Computed values

* Os in P63/mmc, -2% uniaxial strain along [11-20]: PBEsol unit-cell parameter c 4.330 Å, mass density 22.96 g/cm3, average nearest-neighbor distance ⟨dNN⟩ 2.668 Å, shortest Os–neighbor distance in the first coordination shell 2.668 Å, longest Os–neighbour distance in the first coordination sphere 2.726 Å, average strain perpendicular to the loading direction 0.475 %; vs observed: unstrained Os (hcp, P63/mmc): density = 22.7 g/cm³ (293 K); unstrained Os (hexagonal, P63/mmc): a = 2.73, c = 4.32 Å
* Cu2InAlSe4 in I-4, +1.5% uniaxial strain along [100]: PBEsol unit-cell parameter c 11.25 Å, mass density 5.332 g/cm3, average nearest-neighbor distance ⟨dNN⟩ 2.425 Å, shortest Se–neighbor distance in the first coordination shell 2.393 Å, longest Se–neighbour distance in the first coordination sphere 2.608 Å, average strain perpendicular to the loading direction -0.580 %
* chalcopyrite AgGaSe2, [100] axis strained uniaxially by -1.6%: PBEsol unit-cell parameter c 11.23 Å, mass density 5.711 g/cm3, average nearest-neighbor distance ⟨dNN⟩ 2.475 Å, shortest Ga–neighbor distance in the first coordination shell 2.434 Å, longest Ga–neighbour distance in the first coordination sphere 2.437 Å, average strain perpendicular to the loading direction 0.667 %; vs observed: unstrained AgGaSe2 (I-42d): a = 5.97, c = 10.87 Å (experiment); unstrained AgGaSe2 (chalcopyrite, I-42d): density = 5.84 g/cm³ (X-ray)
* Sn2SSe in R-3m, -0.5% biaxial strain in the (11-20) plane: PBEsol unit-cell parameter c 20.14 Å, mass density 5.823 g/cm3, average nearest-neighbor distance ⟨dNN⟩ 2.888 Å, shortest S–neighbor distance in the first coordination shell 2.867 Å, longest S–neighbour distance in the first coordination sphere 2.882 Å, out-of-plane strain normal to (11-20) 0.410 %
* Pb2Si6C7Ge in P3m1, No. 156, ε_biax = -2.4% in the (0001) plane: rev-vdW-DF2 (remark: doubtful) unit-cell parameter c 24.75 Å, out-of-plane strain normal to (0001) 0.134 %
* ordered Hf0.875Zr0.125N in P-6m2, No. 187, ε_biax = -2% in the (10-10) plane: PBEsol unit-cell parameter c 21.12 Å, mass density 13.63 g/cm3, average nearest-neighbor distance ⟨dNN⟩ 2.215 Å, shortest N–neighbor distance in the first coordination shell 2.209 Å, longest N–neighbour distance in the first coordination sphere 2.268 Å, out-of-plane strain normal to (10-10) 1.098 %
* RuNiGe4 in R-3m, No. 166, [11-20] axis strained uniaxially by +1%: PBEsol unit-cell parameter c 20.05 Å, mass density 7.808 g/cm3, average nearest-neighbor distance ⟨dNN⟩ 2.465 Å, shortest Ni–neighbor distance in the first coordination shell 2.444 Å, longest Ni–neighbour distance in the first coordination sphere 2.487 Å, average strain perpendicular to the loading direction -0.418 %
* Sc4C2Ge in R3m, No. 160: rev-vdW-DF2 (remark: doubtful) unit-cell parameter c 33.46 Å
* AuGaS2 in P3m1, No. 156: PBEsol unit-cell parameter c 6.577 Å
* MgZnO2 in R3m, -0.75% biaxial strain in the (10-10) plane: PBEsol unit-cell parameter c 15.59 Å, mass density 4.291 g/cm3, average nearest-neighbor distance ⟨dNN⟩ 1.964 Å, shortest Mg–neighbor distance in the first coordination shell 1.961 Å, longest Mg–neighbour distance in the first coordination sphere 1.970 Å, out-of-plane strain normal to (10-10) 0.773 %
* CaAuAs in P63/mmc, -1% biaxial strain in the (10-10) plane: PBEsol unit-cell parameter c 7.780 Å, mass density 8.017 g/cm3, average nearest-neighbor distance ⟨dNN⟩ 2.743 Å, shortest Au–neighbor distance in the first coordination shell 2.527 Å, longest Au–neighbour distance in the first coordination sphere 2.532 Å, out-of-plane strain normal to (10-10) 0.700 %; vs observed: unstrained CaAuAs (hexagonal, P63/mmc): a = 4.378, c = 7.939 Å (powder XRD)
* Cd2ZnSeTe2 in P3m1, No. 156, ε_biax = -1.6% in the (10-10) plane: PBEsol unit-cell parameter c 21.29 Å, mass density 5.838 g/cm3, average nearest-neighbor distance ⟨dNN⟩ 2.629 Å, shortest Cd–neighbor distance in the first coordination shell 2.613 Å, longest Cd–neighbour distance in the first coordination sphere 2.788 Å, out-of-plane strain normal to (10-10) 1.654 %
* NiAs-type MnSb, ferromagnetic (0001) sheets with alternating magnetization: PBE (remark: doubtful) unit-cell parameter c 5.662 Å; vs observed: MnSb (NiAs type, P63/mmc): a = 4.12, c = 5.784 Å
* B4N3Sb in P-6m2, No. 187: rev-vdW-DF2 (remark: doubtful) unit-cell parameter c 13.02 Å
* RbAgO in I4/mmm, No. 139, ε_biax = -1.5% in the (100) plane: r²SCAN unit-cell parameter c 5.714 Å, mass density 4.834 g/cm3, average nearest-neighbor distance ⟨dNN⟩ 2.307 Å, shortest O–neighbor distance in the first coordination shell 2.049 Å, longest O–neighbour distance in the first coordination sphere 2.050 Å, out-of-plane strain normal to (100) 1.240 %; vs observed: unstrained RbAgO (I4/mmm): a = 10.025, c = 5.67 Å
* RhPtCu6 in P-6m2, No. 187, ε_biax = -2% in the (10-10) plane: PBE unit-cell parameter c 4.188 Å, mass density 11.11 g/cm3, average nearest-neighbor distance ⟨dNN⟩ 2.572 Å, shortest Cu–neighbor distance in the first coordination shell 2.557 Å, longest Cu–neighbour distance in the first coordination sphere 2.768 Å, out-of-plane strain normal to (10-10) 2.522 %
* K5AuCO in R3m: PBE (remark: doubtful) unit-cell parameter c 36.64 Å
* YbTiWO6 in P4mm, No. 99: PBEsol (remark: doubtful) unit-cell parameter c 7.754 Å
* ordered Ta0.5Nb0.5Co3 in P4/mmm, No. 123, [100] axis strained uniaxially by -2%: PBEsol unit-cell parameter c 7.218 Å, mass density 11.38 g/cm3, average nearest-neighbor distance ⟨dNN⟩ 2.517 Å, shortest Ta–neighbor distance in the first coordination shell 2.519 Å, longest Ta–neighbour distance in the first coordination sphere 2.553 Å, average strain perpendicular to the loading direction 0.677 %
* ordered Mg0.125Zn0.875O in R3m, No. 160, ε_biax = -1% in the (10-10) plane: PBE unit-cell parameter c 63.37 Å, mass density 5.169 g/cm3, average nearest-neighbor distance ⟨dNN⟩ 1.994 Å, shortest Mg–neighbor distance in the first coordination shell 1.981 Å, longest Mg–neighbour distance in the first coordination sphere 1.984 Å, out-of-plane strain normal to (10-10) 1.041 %
* CuCrTe2 in P-4m2, No. 115, [100] axis strained uniaxially by -1%: PBEsol unit-cell parameter c 5.882 Å, mass density 5.922 g/cm3, average nearest-neighbor distance ⟨dNN⟩ 2.552 Å, shortest Cr–neighbor distance in the first coordination shell 2.592 Å, longest Cr–neighbour distance in the first coordination sphere 2.592 Å, average strain perpendicular to the loading direction 0.412 %
* PbHgO2 in Pmma, No. 51: PBE (remark: doubtful) unit-cell parameter c 5.553 Å
* CuPt-ordered GaP0.5As0.5 in R3m, No. 160, [11-20] axis strained uniaxially by +1%: PBE unit-cell parameter c 19.46 Å, mass density 4.552 g/cm3, average nearest-neighbor distance ⟨dNN⟩ 2.411 Å, shortest As–neighbor distance in the first coordination shell 2.455 Å, longest As–neighbour distance in the first coordination sphere 2.485 Å, average strain perpendicular to the loading direction -0.214 %
* Mo3Sb2 in R-3m, No. 166: r²SCAN (remark: doubtful) unit-cell parameter c 20.23 Å
* TaTi4C5 in I4/mmm, -0.8% biaxial strain in the (100) plane: PBE unit-cell parameter c 21.62 Å, mass density 6.968 g/cm3, average nearest-neighbor distance ⟨dNN⟩ 2.137 Å, shortest Ti–neighbor distance in the first coordination shell 2.108 Å, longest Ti–neighbour distance in the first coordination sphere 2.223 Å, out-of-plane strain normal to (100) 0.437 %
* HfTeF2 in P4/mmm, No. 123: PBEsol unit-cell parameter c 5.472 Å, mass density 6.199 g/cm3, average nearest-neighbor distance ⟨dNN⟩ 2.223 Å, shortest Hf–neighbor distance in the first coordination shell 2.052 Å, longest Hf–neighbour distance in the first coordination sphere 2.052 Å
* SmZnSi in P4/nmm, -3% uniaxial strain along [100]: PBE unit-cell parameter c 7.163 Å, mass density 6.519 g/cm3, average nearest-neighbor distance ⟨dNN⟩ 2.735 Å, shortest Si–neighbor distance in the first coordination shell 2.572 Å, longest Si–neighbour distance in the first coordination sphere 2.628 Å, average strain perpendicular to the loading direction 0.762 %
* HfWO5 in I4mm, No. 107, at a pressure of 3 GPa: PBE unit-cell parameter c 9.527 Å, mass density 5.462 g/cm3, average nearest-neighbor distance ⟨dNN⟩ 1.863 Å
* Lu2Ge2O5 in P-3m1, at 4.5 GPa: PBE (remark: doubtful) unit-cell parameter c 12.46 Å, mass density 7.791 g/cm3, relative volume variation -10.51 %
* ordered Al0.75In0.25 in I4/mmm, No. 139, ε_biax = +1% in the (001) plane: PBEsol (remark: doubtful: the k-mesh, or the interpolation on it, may be too coarse) unit-cell parameter c 8.197 Å, mass density 4.344 g/cm3, average nearest-neighbor distance ⟨dNN⟩ 2.960 Å, shortest Al–neighbor distance in the first coordination shell 2.960 Å, longest Al–neighbour distance in the first coordination sphere 3.022 Å, out-of-plane strain normal to (001) -1.578 %
* CsLaNb2O7 in P4/mmm, +1% uniaxial strain along [100]: PBE unit-cell parameter c 11.44 Å, mass density 5.311 g/cm3, average nearest-neighbor distance ⟨dNN⟩ 2.127 Å, shortest O–neighbor distance in the first coordination shell 1.785 Å, longest O–neighbour distance in the first coordination sphere 2.249 Å, average strain perpendicular to the loading direction -0.231 %; vs observed: unstrained CsLaNb2O7 (P4/mmm): a = 3.908, c = 11.16 Å (296 K, diffraction)
* Sr2ZrRuO6 in I4/m, No. 87, ε_biax = -2.4% in the (100) plane: PBE unit-cell parameter c 7.968 Å, mass density 5.966 g/cm3, average nearest-neighbor distance ⟨dNN⟩ 2.105 Å, shortest Zr–neighbor distance in the first coordination shell 2.032 Å, longest Zr–neighbour distance in the first coordination sphere 2.086 Å, out-of-plane strain normal to (100) 2.136 %